Task: estimate the GW (G₀W₀@HSE06) result for spinel Al2CdO4 (Fd-3m) (+4.5% [110]/[001] shear strain).
Answer: theoretical Eg^dir 5.106 eV

Q: What does SOGGA11 give for Cu2Ti (P6/mmm)?
A: The lowest Γ-point phonon frequency excluding acoustic modes (imaginary reported as negative) is 60.54 cm⁻¹.

Task: estimate the MACE-MPA-0 (machine-learned potential) result for CaTi2N3 (Immm).
Answer: atomic volume 12 Å^3/atom

Q: What does GGA-PBEsol give for Cu2Pd3Ge (Cmmm)?
A: The θD from elastic constants is 331.7 K.

Q: What does PET-OMAD-S+D3(BJ) (machine-learned potential) give for Cd2Hg2Se3Te (Pm) ((100) in-plane biaxial strain of -1.5%) (remark: without LO-TO splitting)?
A: The ω_max(Γ) is 205 cm⁻¹.

In the lab, V2Zn2O7 (alpha, monoclinic, C2/c) shows a = 7.428, b = 8.329, c = 10.089 Å (300 K, powder XRD, on the paper's own axes).
Q: What does r²SCAN give for alpha-V2Zn2O7 ((001) in-plane biaxial strain of +1%)?
A: The unit-cell parameter a is 7.542 Å, the b-axis length is 8.346 Å, the lattice parameter c is 10.04 Å, the D_calc is 3.906 g/cm³, the ⟨dNN⟩ is 1.742 Å and the minimum first-shell distance around O is 1.660 Å.

Task: estimate the HSE06+BSE result for TlRbGeCl5Br (Imm2).
Answer: binding energy Eb of the lowest-energy direct exciton 0.893 eV

Q: What does DFT-LDA give for MgGa2GeN4 (Pmm2) (remark: doubtful)?
A: The static relative permittivity is 10.